First-principles data

Task: estimate the HSE result for Cs2TeN2 (R-3m, #166) (remark: without LO-TO splitting).
Answer: highest-frequency Γ mode without LO–TO splitting 2488 cm^-1

Task: estimate the GGA-PBEsol result for brookite TiO2 (remark: without LO-TO splitting).
Answer: highest-frequency Γ mode without LO–TO splitting 844 cm^-1
In the lab, TiO2 (rutile, P42/mnm) shows a highest zone-centre phonon of 826 cm⁻¹ (B2g, highest Raman-active mode).

Q: What does PET-OMat-S (machine-learned potential) give for spinel CuGa2O4 (Fd-3m) (remark: without LO-TO splitting)?
A: The highest-frequency Γ mode without LO–TO splitting is 624 cm^-1.

Task: estimate the HSE result for Zr2WN3 (Immm, #71) (remark: without LO-TO splitting).
Answer: highest-frequency Γ mode without LO–TO splitting 552 cm^-1

Q: What does SevenNet-0 (machine-learned potential) give for Co2Sn2Ge (P-3m1, #164) (remark: doubtful: it relaxed to a cell whose proportions differ from the given one's by over 8%; without LO-TO splitting)?
A: The highest-frequency Γ mode without LO–TO splitting is 190 cm^-1.

Task: estimate the SevenNet-l3i5 (machine-learned potential) result for Mg2Zn3Se4Te (R3m, #160) (remark: without LO-TO splitting).
Answer: highest-frequency Γ mode without LO–TO splitting 297 cm^-1

Q: What does r²SCAN give for Zn6SeSTe4 (I222) (-1.6% biaxial strain in the (010) plane) (remark: without LO-TO splitting)?
A: The highest-frequency Γ mode without LO–TO splitting is 271 cm^-1.

Task: estimate the r²SCAN result for YTeF (P63mc) (remark: without LO-TO splitting).
Answer: highest-frequency Γ mode without LO–TO splitting 293 cm^-1

Q: What does MACE-MPA-0 (machine-learned potential) give for SnGe7Si4 (P1, #1) (+0.8% biaxial strain in the (001) plane) (remark: without LO-TO splitting)?
A: The highest-frequency Γ mode without LO–TO splitting is 389 cm^-1.

Q: What does PET-MAD-S 1.6 (machine-learned potential) give for MgLa2Zn3Al4 (P-4m2) (remark: without LO-TO splitting)?
A: The highest-frequency Γ mode without LO–TO splitting is 316 cm^-1.

Q: What does DFT-LDA give for SnPbSi (Imm2, #44) (remark: without LO-TO splitting)?
A: The highest-frequency Γ mode without LO–TO splitting is 361 cm^-1.

Task: estimate the PET-OMat-S (machine-learned potential) result for NaPSe2 (R-3m) (remark: without LO-TO splitting).
Answer: highest-frequency Γ mode without LO–TO splitting 302 cm^-1

Q: What does r²SCAN give for In5N2PAs2 (Cm, #8) (remark: without LO-TO splitting)?
A: The highest-frequency Γ mode without LO–TO splitting is 506 cm^-1.

Task: estimate the PET-OMAD-S (machine-learned potential) result for MgTa2C (R-3m, #166) (remark: without LO-TO splitting).
Answer: highest-frequency Γ mode without LO–TO splitting 720 cm^-1

Q: What does HSE give for MgYCu4 (F-43m, #216) (remark: without LO-TO splitting)?
A: The highest-frequency Γ mode without LO–TO splitting is 243 cm^-1.

Task: estimate the r²SCAN result for FrRb2Ag3Bi2 (R-3m, #166) (remark: without LO-TO splitting).
Answer: highest-frequency Γ mode without LO–TO splitting 171 cm^-1

Task: estimate the GGA-PBEsol result for AlBN2 (Pmc21) (-3.6% biaxial strain in the (100) plane) (remark: without LO-TO splitting).
Answer: highest-frequency Γ mode without LO–TO splitting 1094 cm^-1

Task: estimate the r²SCAN result for Ti2Pt2GeSi (R3m, #160) (-2% biaxial strain in the (0001) plane) (remark: without LO-TO splitting).
Answer: highest-frequency Γ mode without LO–TO splitting 336 cm^-1

Task: estimate the GGA-PBEsol result for IrPt2Al2 (P-3m1, #164) (remark: without LO-TO splitting).
Answer: highest-frequency Γ mode without LO–TO splitting 363 cm^-1

Q: What does r2SCAN+D4 give for MgZn5O6 (P-3m1, #164) (remark: without LO-TO splitting)?
A: The highest-frequency Γ mode without LO–TO splitting is 623 cm^-1.

Task: estimate the HSE result for CsZn2GaSe4 (I222) (remark: without LO-TO splitting).
Answer: highest-frequency Γ mode without LO–TO splitting 341 cm^-1

Q: What does SG4 give for BaHOI (P63mc, #186) (remark: without LO-TO splitting)?
A: The highest-frequency Γ mode without LO–TO splitting is 3624 cm^-1.

Q: What does PET-OMAD-S (machine-learned potential) give for Ru2PtAl3 (Cmmm, #65) (at 1.5 GPa) (remark: without LO-TO splitting)?
A: The highest-frequency Γ mode without LO–TO splitting is 354 cm^-1.

Task: estimate the PET-MAD-S 1.6 (machine-learned potential) result for Ni2PdS4 (Cmmm, #65) (remark: without LO-TO splitting).
Answer: highest-frequency Γ mode without LO–TO splitting 337 cm^-1

Q: What does PET-OMat-S (machine-learned potential) give for Zr2Ir3Al2 (R-3m) (on the lattice of Zr2Ir3In2) (remark: without LO-TO splitting)?
A: The highest-frequency Γ mode without LO–TO splitting is 245 cm^-1.

Task: estimate the HSE result for SrYScTe4 (P2/m, #10) (+2.4% biaxial strain in the (001) plane) (remark: without LO-TO splitting).
Answer: highest-frequency Γ mode without LO–TO splitting 219 cm^-1

Q: What does PET-OMat-S (machine-learned potential) give for CaAl2S4 (Cccm) (remark: without LO-TO splitting)?
A: The highest-frequency Γ mode without LO–TO splitting is 506 cm^-1.

Task: estimate the HSE result for AlB2 (P6/mmm) (+1% uniaxial strain along [0001]) (remark: without LO-TO splitting).
Answer: highest-frequency Γ mode without LO–TO splitting 1018 cm^-1
When unstrained AlB2 (hexagonal AlB2-type, P6/mmm) is measured, the highest zone-centre phonon is 980 cm⁻¹ (Raman scattering).

Task: estimate the MACE-MPA-0 (machine-learned potential) result for Ba3Cu2Cd2As4 (P-3m1, #164) (remark: without LO-TO splitting).
Answer: highest-frequency Γ mode without LO–TO splitting 161 cm^-1

Task: estimate the r²SCAN result for GaAlB3N5 (R3m, #160) (-0.75% biaxial strain in the (0001) plane) (remark: without LO-TO splitting).
Answer: highest-frequency Γ mode without LO–TO splitting 1242 cm^-1

Q: What does SevenNet-l3i5 (machine-learned potential) give for YZrTaO6 (P42nm, #102) (remark: without LO-TO splitting)?
A: The highest-frequency Γ mode without LO–TO splitting is 777 cm^-1.

Q: What does HSE give for InAl2AsP2 (P3m1, #156) (remark: without LO-TO splitting)?
A: The highest-frequency Γ mode without LO–TO splitting is 439 cm^-1.